First-principles data

Crystal & Space group & Case & lab value & Method & Remark & Computed electronic band gap [eV] \\
\hline
ScGe$_{2}$SbS$_{5}$ & #156 & - & - & GLLB-SC & - & 1.24 \\
CoAuC$_{2}$Se$_{2}$ & #7 & -1.5% equibiaxial strain in (001) & - & r2SCAN+rVV10 & - & 0.00 \\
antifluorite Li2Te & Fm-3m & -1.5% uniaxial strain along [001] & - & HSE06@PBE & - & 3.01 \\
WMoO4 & P-6m2 & - & - & PBE+U & - & 0.45 \\
Ba$_{2}$BiTaO$_{6}$ & #25 & - & Ba2BiTaO6 (R-3): band gap 3.2 eV (film, 40 nm, optical absorption) & r2SCANh & - & 2.80 \\
Al$_{2}$CS & #156 & -0.8% equibiaxial strain in (11$\bar{2}$0) & - & DFT-HSE06 & - & 2.44 \\
ScPb2NbO6 & Amm2 & +1% biaxial strain in the (001) plane & unstrained ScPb2NbO6 (alloy, Pm-3m): band gap 3.2 eV (optical absorption edge) & DFT-PBEsol & - & 2.66 \\
Mg2STe & P3m1 & +2% biaxial strain in the (11-20) plane, other dimensions held & - & DFT-PBEsol & - & 1.31 \\
ordered W$_{0.5}$Mo$_{0.5}$Se$_{0.75}$Te$_{1.25}$ & #156 & - & - & HSE06@PBE & doubtful: the step to a band edge, which was taken from another method's bands, may not hold here & 0.81 \\
HfSiO$_{4}$ & #115 & - & HfSiO4 (amorphous): band gap 6.0 eV & DFT-PBE & - & 2.35 \\
M'-YTaO4 & P2/c & - & band gap 5.1 eV (powder, absorption edge and luminescence excitation) & DFT-PBEsol & - & 4.01 \\
Pb$_{2}$CaI$_{6}$ & #156 & - & - & PBE+D3(BJ) & - & 2.34 \\